Computed values

| crystal | symmetry | experimental value | method | V/N [Å^3/atom] |
|---|---|---|---|---|
| LaCuAl | Pnma | - | DFT (r2SCAN) | 21.0 |
| PbCuCo2F8 | Cmmm | - | r2SCAN+U | 13.7 |
| NaBaZrF7 | Pnma | volume 14.23 Å³/atom (293 K, diffraction) | DFT (r2SCAN) | 14.0 |
| Sr2SnSbAs | P21/m | - | r2SCAN+rVV10 | 34.0 |
| LiIn2CrF6 | Fm-3m | - | r2SCAN+U | 13.8 |
| Sr2CuGe | P2_1/m | - | DFT (r2SCAN) | 29.2 |
| Pd2PtB | Imm2 | - | DFT (r2SCAN) | 13.3 |
| Ti4V2Si3C3 | C2/c | - | DFT (r2SCAN) | 12.2 |
| rhombohedral GaMo4Se8 | - | volume 20.19 Å³/atom (40 K, diffraction) | DFT (r2SCAN) | 20.7 |
| MgCO3 | Pnma | MgCO3 (R-3c): volume 9.32 Å³/atom (diffraction) | DFT (r2SCAN) | 9.6 |
| MoC3OS2Cl7 | Pc | volume 23.39 Å³/atom (diffraction) | r2SCAN+U+rVV10 | 22.2 |
| Ta2IrGa3 | P6_3/mmc | - | DFT (r2SCAN) | 15.2 |
| FrScPo2 | P6_3/mmc | - | r2SCAN+rVV10 | 38.8 |
| KAg3O2 | Ibam | - | DFT (r2SCAN) | 18.1 |
| C14H14F3NO3 | P-1 | - | r2SCAN+rVV10 | 9.0 |
| Sr2Pt6AlP | R-3m | - | DFT (r2SCAN) | 20.3 |